Computed values

formula  space group  method  remark  result  expt.
MgAl2O4 spinel  Fd-3m  r2SCAN, harmonic  without LO-TO splitting  highest optical phonon frequency at Γ 770 1/cm  highest zone-centre phonon = 782 cm⁻¹ (cubic spinel, single crystal, Raman spectroscopy)
Mg2Cu intermetallic  Fddd, #70  revPBE+D3  -  lattice constant a 5.119 Å; unit-cell edge length b 8.781 Å; unit cell dimension c 17.860 Å  a = 9.07 Å (oF48, on the paper's own axes)
zinc-blende aluminum arsenide  F-43m, #216  HSE  without LO-TO splitting  highest optical phonon frequency at Γ 361 1/cm  highest zone-centre phonon = 363 cm⁻¹ (zinc blende, Raman)
iridarsenite (iridium diarsenide)  -  HSE06+D3  -  calculated Eg (direct) 1.79 eV  -
dicopper tin trisulfide (Cu2SnS3)  Cc, #9  BEEF-vdW  -  atomic volume 21 Å³ per atom  volume = 20.06 Å³/atom (293 K, diffraction)
cubic GaMo4S8  -  GGA-PBEsol  -  atomic volume 17 Å³ per atom  volume = 17.77 Å³/atom (diffraction)
europium(III) tungstate (Eu2W3O12)  C2/c, #15  r2SCAN0  -  atomic volume 14 Å³ per atom  volume = 13.89 Å³/atom (diffraction)
zinc-blende boron phosphide  -  r2SCAN0  -  static k value 8  static permittivity = 11 (cubic, 298 K)
YNiAl  P-62m  B3LYP  -  lattice constant a 7.048 Å; unit cell dimension c 3.890 Å  a = 7.045, c = 3.845 Å (hexagonal ZrNiAl type, 300 K, powder XRD)
L12 TiRh3  -  MS2  -  lattice constant a 3.809 Å  a = 3.845 Å (annealed at 600 to 900 C)
pyrochlore ytterbium titanate  -  HSE06+D3  -  formation energy per atom -3.4 eV/atom  -
columbite-type nickel niobate  -  vdW-DF-cx  -  atomic volume 11 Å³ per atom  volume = 11.09 Å³/atom (diffraction)
barium azide (Ba(N3)2)  P21/m, #11  r2SCAN0  -  high-frequency dielectric constant 2.82  -
langbeinite-type thallium cadmium sulfate  -  vdW-DF2  -  atomic volume 16 Å³ per atom  volume = 14.69 Å³/atom (diffraction)
Cs3Nb2AsSe11  Cc, #9  AM05  -  atomic volume 33 Å³ per atom  volume = 31.08 Å³/atom (diffraction)
cubic double perovskite barium magnesium tungstate  -  revPBE+D3  the highest of several  ωLO(Γ) 693 1/cm  -